Computed values

| crystal | space group | case | experimental value | functional | result |
|---|---|---|---|---|---|
| body-centered tetragonal zinc(II) oxide | - | - | ZnO (P63mc): band gap 3.37 eV (300 K) | HSE06@PBE | theoretical smallest direct gap 2.585 eV |
| cuprite (dicopper oxide) | - | uniaxial [111] strain of +3% | unstrained Cu2O (cuprite, Pn-3m): band gap 2.17 eV | GGA-PBE | theoretical smallest direct gap 0.388 eV |
| Al2GaAs3 | I-4m2 | (110) in-plane biaxial strain of +3% | - | HSE06@PBE | theoretical smallest direct gap 1.835 eV |
| ordered Mg0.5Cd0.5Te | I-42d | - | - | GGA-PBEsol | theoretical smallest direct gap 1.527 eV |
| TiHf2O6 | C222 | sheared by +3.6% between the [100] and [010] axes | - | HSEsol | theoretical smallest direct gap 6.114 eV |
| arsenic(III) selenide (As2Se3) | C2/m | (100) in-plane biaxial strain of +3% | unstrained As2Se3 (phase not stated): smallest direct gap 2.0 eV (single crystal, 300 K, optical absorption) | HSE06@PBE | theoretical smallest direct gap 0.997 eV |
| orthorhombic bismuth trisulfide | - | - | Bi2S3 (Pnma): smallest direct gap 1.7 eV (electrodeposited film) | HSE03 | theoretical smallest direct gap 1.831 eV |
| Ag2ZnSnS4 | I-4 | - | - | PBE0@PBE | theoretical smallest direct gap 2.315 eV |
| zincblende Si0.5Ge0.5 | F-43m | - | - | GGA-PBE | theoretical smallest direct gap 1.308 eV |
| CsRbGe2Br6 | Pm | - | - | PBE0 | theoretical smallest direct gap 4.766 eV |
| ScTaCl8 | P2 | - | - | PBEsol0 | theoretical smallest direct gap 3.925 eV |
| rhombohedral GaLaO3 | - | - | GaLaO3 (Pnma): band gap 4.4 eV | PW91 | theoretical smallest direct gap 3.372 eV |
| SnZnSSe | P3m1 | - | - | HSE06@PBE | theoretical smallest direct gap 1.744 eV |
| LN (LiNbO3) | Pna21 | - | LiNbO3 (R3c): smallest direct gap 4.12 eV (optical absorption) | HSE06@PBE | theoretical smallest direct gap 5.171 eV |
| beta-NaS | P63/mmc | at 4 GPa | - | HSE06@PBE | theoretical smallest direct gap 2.403 eV |
| Zr2GeSiO8 | Cmm2 | constrained to the Zr2TiSiO8 lattice | - | GGA-PBE | theoretical smallest direct gap 2.375 eV |
| SbFeO2F2 | C2/c | P = 8 GPa | - | HSE03 | theoretical smallest direct gap 2.121 eV; largest spin moment on one atom 4.261 μB |
| AlPS4 | P-42c | +1.6% biaxial strain in the (001) plane | - | r²SCAN | theoretical smallest direct gap 3.163 eV |
| NaLiSb2F12 | R-3m | - | - | PBE+D3(BJ) | theoretical smallest direct gap 4.975 eV |
| silver(I) nitrate (AgNO3) | R-3c | - | - | HSE06@PBE | theoretical smallest direct gap 3.496 eV |
| ordered Hf0.5Zr0.5Se2 | I-4m2 | uniaxially strained by +3% along [001], zero transverse strain | - | r²SCAN | theoretical smallest direct gap 0.598 eV |
| B3Sb2As | Imm2 | (001) in-plane biaxial strain of -0.75% | - | PBEsol+D3(BJ) | theoretical smallest direct gap 1.218 eV |
| GeBiSb3Te7 | P3m1 | - | - | DFT-LDA | theoretical smallest direct gap 0.190 eV |
| h-boron nitride | P63/mmc | uniaxial [11-20] strain of +2% | BN (hexagonal (layered), P63/mmc): smallest direct gap 6.42 eV (film, 300 K, photocurrent excitation spectroscopy) | GW (G0W0 from PBE) | theoretical smallest direct gap 5.039 eV |